PdPt2Ir3 (space group #2)
functional: PBEsol+DMFT
calculated band gap: 0.00 eV

Al2Mg2SrN4 (space group #8)
functional: DFT (LDA)
calculated band gap: 2.54 eV

EuHCl (space group #129)
functional: DFT-r2SCAN
calculated band gap: 0.49 eV

beta-MoZnO4, (110) surface, thickness t = 10.8 Å
functional: revTPSS
calculated band gap: 2.65 eV
measured: bulk MoZnO4 (P2/c): band gap 3.17 eV (powder, diffuse reflectance)

Ag5SrSe4 (space group #71), (100) surface, thickness t = 8.4 Å
functional: MVS
calculated band gap: 0.62 eV

InCs2Cl5 (space group #107)
functional: PBE0
calculated band gap: 5.77 eV

SnCu2Hf2SiAs2 (space group #115)
functional: DFT-r2SCAN
calculated band gap: 0.00 eV

SnCdO3 (space group #62), (001) surface, thickness t = 11.0 Å
functional: r2SCAN+rVV10
calculated band gap: 1.27 eV
measured: bulk SnCdO3 (Pnma): band gap 3.0 eV (powder)

In2MgAs2, film with its surfaces parallel to the (10-10) planes, ~10 Å thick, indexed on the ordered crystal's axes, outermost In replaced by Al
functional: HSE03
calculated band gap: 0.00 eV

Zr4Mg5 (space group #139), (100) surface, thickness t = 9.8 Å
functional: DFT-HSE06
calculated band gap: 0.00 eV

Ga3Fe2 (space group #164), (0001) surface, thickness t = 19.5 Å
functional: optB86b-vdW
calculated band gap: 0.00 eV

HfPtPb, (110) film, about 11 Å thick
functional: DFT-HSE06
calculated band gap: 0.00 eV